First-principles data

According to DFT-r2SCAN, CaPdSn (space group #62) has an atomic volume of 22.7 Å³ per atom.

According to DFT-r2SCAN, CsClO3 (space group R3m) has an atomic volume of 19.6 Å³ per atom. Experimentally, it has a volume of 19.67 Å³/atom (298 K, diffraction).

According to DFT-r2SCAN, MnCo3Ga4 (space group #139) has an atomic volume of 12.3 Å³ per atom.

At the DFT-r2SCAN level, Rb2Ca(TeO3)2 (space group #166) shows an atomic volume of 19.4 Å³ per atom.

At the DFT-r2SCAN level, Bi2O2Te (space group #139) shows an atomic volume of 20.4 Å³ per atom.

At the DFT-r2SCAN level, Hf3Cr2Ga6 (space group #59) shows an atomic volume of 16.7 Å³ per atom.

At the r²SCAN+U level, PdCr2O6 (space group #136) shows an atomic volume of 9.8 Å³ per atom.

At the DFT-r2SCAN level, Ti8RhCu3 (space group P4/mmm) shows an atomic volume of 15.3 Å³ per atom.

At the DFT-r2SCAN level, Ti5NiSb3 (space group #193) shows an atomic volume of 17.3 Å³ per atom.

At the HSE06+D3 level, chalcopyrite CuAlTe2 shows an atomic volume of 26.3 Å³ per atom.

At the r²SCAN+rVV10 level, Cs3AsS4 (space group #217) shows an atomic volume of 35.3 Å³ per atom.

At the DFT-r2SCAN level, Sr3CaSi4O12 (space group #5) shows an atomic volume of 13.5 Å³ per atom.

According to DFT-r2SCAN, AlCrCl6 (space group #5) has an atomic volume of 23.4 Å³ per atom.

According to r²SCAN+rVV10, SiI2Br (space group #12) has an atomic volume of 39.1 Å³ per atom.

According to DFT-r2SCAN, Fe4Ni3 (space group #2) has an atomic volume of 11.3 Å³ per atom.

According to DFT-r2SCAN, RbCuMnSe2 (space group #119) has an atomic volume of 24.0 Å³ per atom.

According to r²SCAN+rVV10, CaMg2Bi2 (space group #164) has an atomic volume of 29.6 Å³ per atom. Measurements on it find a volume of 29.76 Å³/atom (diffraction).

According to DFT-r2SCAN, Rb2AsS3 (space group #12) has an atomic volume of 34.5 Å³ per atom.

At the DFT-r2SCAN level, FeNi4Zn3 (space group #123) shows an atomic volume of 11.5 Å³ per atom.

According to DFT-r2SCAN, Li(O2)4 (space group #166) has an atomic volume of 12.1 Å³ per atom.

At the DFT-r2SCAN level, ScTe (space group #194) shows an atomic volume of 25.4 Å³ per atom. In experiments on ScTe (P63/mmc), the volume is 24.71 Å³/atom (293 K, diffraction).

At the DFT-r2SCAN level, KScSiO4 (space group #159) shows an atomic volume of 16.6 Å³ per atom.

At the r²SCAN+U level, LiMoP2O7 (space group P21) shows an atomic volume of 12.6 Å³ per atom. As measured, it has a volume of 12.40 Å³/atom (diffraction).

At the DFT-r2SCAN level, Fe5Ga2Si (space group R-3m) (no spin) shows an atomic volume of 10.9 Å³ per atom.